Li2Mo2O5(SeO3)2 (space group Pmn21); B3LYP; theoretical bandgap: 4.02 eV
VNaSi2O6 pyroxene; r2SCANh; theoretical bandgap: 2.53 eV
orthorhombic perovskite MgNaF3; HSE06; theoretical bandgap: 9.25 eV
Fe2Ca2O5 (space group #62); B3LYP; theoretical bandgap: 3.22 eV
carlinite (Tl2S), after r2SCAN+rVV10 structural relaxation; CAM-B3LYP; theoretical bandgap: 3.57 eV; vs experimental value: band gap 1.12 eV (anti-CdI2-type superstructure, optical absorption)
Fe12PbO19 (space group #194); r2SCAN+D3 (remark: D3 may have made this false); theoretical bandgap: 0.90 eV; vs experimental value: band gap 2.3 eV
spinel Cr2CoO4 (space group #227); r2SCAN+D4; theoretical bandgap: 1.66 eV; vs experimental value: band gap 2.5 eV (single crystal, 10 K, optical conductivity onset from reflectivity)
FeTmO3 (space group #62); PBEsol (remark: 4f levels left out); theoretical bandgap: 0.32 eV
CdGeP2 chalcopyrite, structure from r2SCAN relaxation; G0W0 from r2SCAN; theoretical bandgap: 1.65 eV; vs experimental value: band gap 1.8 eV (chalcopyrite, 298 K)
hexagonal GaS, after r2SCAN+rVV10 structural relaxation; G0W0 from r2SCAN; theoretical bandgap: 2.79 eV; vs experimental value: band gap 2.5 eV
cubic SnCs2Br6; optB88-vdW; theoretical bandgap: 0.99 eV
Pd3P2S8 (space group #164), after r2SCAN+rVV10 structural relaxation; QSGW with the vertex; theoretical bandgap: 2.95 eV; vs experimental value: band gap 2.12 eV
rock-salt CsH (space group Fm-3m); optB86b-vdW; theoretical bandgap: 2.25 eV; vs experimental value: band gap 4.4 eV (at zero pressure)
zircon-type YAsO4, structure from r2SCAN relaxation; r2SCAN0; theoretical bandgap: 7.29 eV
AgVO8I2 (space group #56), structure from r2SCAN relaxation; HSE06 with spin-orbit coupling; theoretical bandgap: 2.67 eV
sphalerite-type CdSe; optB86b-vdW; theoretical bandgap: 0.43 eV; vs experimental value: band gap 1.7 eV (zincblende, 300 K)
normal spinel Fe2ZnO4; r2SCAN0; theoretical bandgap: 3.90 eV; vs experimental value: band gap 1.92 eV (spinel)
NbS2Cl2 (space group #12); r2SCANh; theoretical bandgap: 2.42 eV; vs experimental value: band gap 1.89 eV (single crystal, 298 K, indirect, optical absorption)
CeMoO4Cl (space group Pc); r2SCANh; theoretical bandgap: 2.03 eV
orthorhombic Ta3N5, structure from r2SCAN relaxation; LC-ωPBE; theoretical bandgap: 7.14 eV
SrTa2O6 (space group Pnma); r2SCAN0; theoretical bandgap: 5.99 eV; vs experimental value: band gap 4.4 eV (orthorhombic)
LiBa4Ga5Se12 (space group P-421c), on the r2SCAN+rVV10 structure; B3LYP; theoretical bandgap: 3.23 eV
K2Mn(SO4)2·2H2O (space group #2), at the r2SCAN+U geometry; HISS; theoretical bandgap: 7.00 eV
grossular (Al2Ca3Si3O12); r2SCANh; theoretical bandgap: 6.85 eV
In2HgTe4 (space group #121), after r2SCAN+rVV10 structural relaxation; LC-ωPBE; theoretical bandgap: 5.37 eV; vs experimental value: band gap 0.9 eV (defect stannite, single crystal, 300 K, direct, E perpendicular to c, electroreflectance)
CoP3 (space group Im-3); PBE+D3; theoretical bandgap: 0.00 eV; vs experimental value: optical gap 0.45 eV (at an unstated temperature)
InKSe2 (space group #15); HSEsol; theoretical bandgap: 2.50 eV; vs experimental value: InKSe2 (C2/c): optical gap 2.71 eV (at an unstated temperature, from a Tauc plot of absorption, on a film)
trigonal Cs3Sb2Cl9 (space group #150), after r2SCAN+rVV10 structural relaxation; G0W0 from HSE06; theoretical bandgap: 4.09 eV; vs experimental value: optical gap 2.86 eV (single crystal, 295 K, UV-vis absorption edge)
TiS3 (space group #11), after r2SCAN+rVV10 structural relaxation; G0W0 from r2SCAN; theoretical bandgap: 1.21 eV; vs experimental value: band gap 0.9 eV (77 K, photocurrent spectroscopy)
Cs2CO3 (space group #14); vdW-DF3-opt2; theoretical bandgap: 3.40 eV
NaAsS2 (space group #14); HSE06+D3; theoretical bandgap: 2.03 eV; vs experimental value: band gap 2.23 eV
WNa3O4Cl (space group #129), structure from r2SCAN relaxation; r2SCAN's gap plus its shift to 300 K, by r2SCAN's harmonic phonons, and in part a learned potential's expansion of a structure that it relaxed and DFT didn't; theoretical bandgap: 4.30 eV